Calculated properties

Formula & Symmetry & Case & Functional & Remark & Result & experimental value \\
\hline
Ni₂GeSi & P2₁/m & - & LDA & doubtful & average DOS within approximately ±0.2 eV of the Fermi level 0.287 states/eV per atom & - \\
CoMn & P6̄m2 & (112̄0)-oriented surface, 8.5 Å film & WC & doubtful & average DOS within approximately ±0.2 eV of the Fermi level 1.908 states/eV per atom & - \\
Zr₃Mg & - & slab model of the (111) surface, about 10 Å thick, with Sc for the outermost Mg & PBEsol & - & average DOS within approximately ±0.2 eV of the Fermi level 1.246 states/eV per atom & - \\
1T-TiTe2 & P-3m1 & sheet, 3 layers & rev-vdW-DF2 & - & average DOS within approximately ±0.2 eV of the Fermi level 0.478 states/eV per atom & - \\
bcc K & - & - & r2SCAN & - & average DOS within approximately ±0.2 eV of the Fermi level 0.671 states/eV per atom; average Fermi velocity 9.057 10⁵ m/s & - \\
rutile VO2 & P42/mnm & (100) surface, 11.5 Å film & revPBE & - & average DOS within approximately ±0.2 eV of the Fermi level 0.459 states/eV per atom; spin polarization around the Fermi energy 98.60 %; largest on-site spin moment 0.957 μ_B & - \\
PbSiCSn & Pmm2 & 2D sheet, 2 layers & rev-vdW-DF2 & - & average DOS within approximately ±0.2 eV of the Fermi level 0.274 states/eV per atom & - \\
MnCu & R-3m & (10-10) surface, 3.5 Å film & rev-vdW-DF2 & doubtful & average DOS within approximately ±0.2 eV of the Fermi level 1.790 states/eV per atom & - \\
IrLaP & I4₁md & (110)-oriented surface, 7.3 Å film & PBEsol & - & average DOS within approximately ±0.2 eV of the Fermi level 0.495 states/eV per atom & - \\
1T-TaS₂ & - & 2D sheet, 1 layer & LDA & - & average DOS within approximately ±0.2 eV of the Fermi level 0.552 states/eV per atom & - \\
Mo₂W₃Si₁₀ & Fmmm & (010)-oriented surface, 7.9 Å film & AM05 & - & average DOS within approximately ±0.2 eV of the Fermi level 0.574 states/eV per atom & - \\
Fe2CoNiB2 & Fmm2 & (110) surface, 3.6 Å film & PBEsol & - & average DOS within approximately ±0.2 eV of the Fermi level 0.880 states/eV per atom; spin polarization around the Fermi energy -51.28 %; largest on-site spin moment 2.683 μ_B & - \\
LaH3 & Fm-3m & - & PBE & doubtful & average DOS within approximately ±0.2 eV of the Fermi level 0.023 states/eV per atom & - \\
B27 FeB & - & - & PBE & - & average DOS within approximately ±0.2 eV of the Fermi level 0.783 states/eV per atom; spin polarization around the Fermi energy -72.82 %; largest on-site spin moment 1.186 μ_B & ordered moment = 1.1 μB (for Fe, 4 K, magnetisation) \\
SnTiCu & P6₃mc & (101̄0)-oriented surface, 11.5 Å film & PBE & - & average DOS within approximately ±0.2 eV of the Fermi level 0.764 states/eV per atom & - \\
TaB & - & slab model of the (001) surface, about 8 Å thick, with W for the outermost Ta & BLYP & - & average DOS within approximately ±0.2 eV of the Fermi level 0.582 states/eV per atom & - \\
NiCu & C2/m & (100) surface, 8.1 Å film & vdW-DF-C09 & - & average DOS within approximately ±0.2 eV of the Fermi level 1.168 states/eV per atom; spin polarization around the Fermi energy -56.15 %; largest on-site spin moment 0.335 μ_B & - \\
SnSTe & P3m1 & 2D sheet, 3 layers & WC & - & average DOS within approximately ±0.2 eV of the Fermi level 0.343 states/eV per atom & - \\
CoRuGeSi & P2₁ & (001)-oriented surface, 14.1 Å film & LDA & - & average DOS within approximately ±0.2 eV of the Fermi level 0.838 states/eV per atom; spin polarization around the Fermi energy -13.04 %; largest on-site spin moment 0.502 μ_B & - \\
Ta4C5 & I4/m & (001) surface, 4.4 Å film & PBE & doubtful & average DOS within approximately ±0.2 eV of the Fermi level 0.124 states/eV per atom & - \\
PdBa₂O₃ & - & slab model of the (100) surface, about 10 Å thick, with Ca for the outermost Ba & r2SCAN & - & average DOS within approximately ±0.2 eV of the Fermi level 0.244 states/eV per atom & - \\
W₃Ti & C2/m & (100)-oriented surface, 4.5 Å film & r2SCAN & - & average DOS within approximately ±0.2 eV of the Fermi level 1.360 states/eV per atom & - \\
BaSrPt2Sb6 & Amm2 & (110) surface, 5.3 Å film & PBE & doubtful & average DOS within approximately ±0.2 eV of the Fermi level 0.123 states/eV per atom & - \\
SiO₂ & - & slab model of the (110) surface, about 12 Å thick, with Se for the outermost O & LDA & doubtful & average DOS within approximately ±0.2 eV of the Fermi level 0.093 states/eV per atom & - \\
ε-SnCu₃ & Pmmn & (100)-oriented surface, 4.3 Å film & PBE & - & average DOS within approximately ±0.2 eV of the Fermi level 0.510 states/eV per atom & - \\
AlMnGe & - & slab model of the (001) surface, about 12 Å thick & PBE & - & average DOS within approximately ±0.2 eV of the Fermi level 0.486 states/eV per atom; spin polarization around the Fermi energy 7.17 %; largest on-site spin moment 2.045 μ_B & - \\
MoFeSi₂ & P2₁ & - & PBEsol & - & average DOS within approximately ±0.2 eV of the Fermi level 0.790 states/eV per atom; spin polarization around the Fermi energy 3.85 %; largest on-site spin moment 0.308 μ_B & - \\
hexagonal GaTe & P63/mmc & - & LDA & doubtful & average DOS within approximately ±0.2 eV of the Fermi level 0.016 states/eV per atom & - \\
Ti & - & slab model of the (0001) surface, about 9 Å thick, with Nb for the outermost Ti & WC & - & average DOS within approximately ±0.2 eV of the Fermi level 1.743 states/eV per atom & - \\
TaC & - & (001) film, about 11 Å thick & PBE+SOC & - & average DOS within approximately ±0.2 eV of the Fermi level 0.351 states/eV per atom & - \\
NiCoSi₄ & Pmmn & (100)-oriented surface, 7.5 Å film & LDA & - & average DOS within approximately ±0.2 eV of the Fermi level 0.408 states/eV per atom & - \\
HfCoNiSi2 & I-4m2 & (100) surface, 7.5 Å film & vdW-DF-cx & - & average DOS within approximately ±0.2 eV of the Fermi level 0.788 states/eV per atom & - \\